Calculated properties

Nb2P (space group Pmma) by r²SCAN => mean atomic volume 16.0 Å^3/atom [observed: volume 15.89 Å³/atom (diffraction)]
Bi4RuI2 (space group I4/m) by r2SCAN+rVV10 => ⟨V_Bader⟩(Ru) 18.5 Å³, ⟨V_Bader⟩(Bi) 31.4 Å³, ⟨V_Bader⟩(I) 47.8 Å³